Compound & Symmetry & Case & Theory & Remark & Result & measured \\
\hline
cubic Ca6InGaO2 & Fm-3m & external pressure of 4 GPa & WC & - & density of states within about 0.2 eV of the Fermi energy 0.747 states/eV per atom & - \\
ε-tantalum nitride & P-62m & +1.6% (0001) biaxial strain & DFT (r2SCAN) & - & lowest optical phonon frequency at Γ (imaginary shown as negative) 146.3 cm-1 & - \\
zinc-blende ZnO & - & - & PET-OMAD-S (machine-learned potential) & - & average volume per atom 11.8 Å^3/atom & ZnO (P63mc): volume = 11.80 Å³/atom (diffraction) \\
Sr4Mn4SnGe3 & I4mm & - & PET-OMat-S (machine-learned potential) & not the ground state & Debye temperature from elastic wave velocities 241.6 K & - \\
r-BN & R3m & +1% uniaxial strain along [11-20] & r2SCAN+rVV10 & - & calculated band gap 4.56 eV & unstrained BN (3-layer polytype, R3m): optical gap = 5.95 eV (8 K, micro-photoluminescence) \\
tetragonal InAl4Sb5 & I-4 & - & DFT-PBEsol & doubtful & average high-frequency dielectric constant 12.77; κ_l,avg (300 K) 16.18 W m⁻¹ K⁻¹; lattice contribution to the thermal conductivity normal to the c axis at room temperature 16.51 W m⁻¹ K⁻¹; c-axis component of the lattice thermal conductivity tensor at room temperature 15.54 W m⁻¹ K⁻¹; average lattice thermal conductivity of the isotopically pure crystal at room temperature 16.32 W m⁻¹ K⁻¹; n_∞ (orientational average) 3.574 & - \\
orthorhombic In3P2As & Imm2 & - & HSE12s & - & calculated band gap 1.06 eV & - \\
AuSH & P-1 & - & HSE06+D3(BJ) & - & average volume per atom 18.0 Å^3/atom & - \\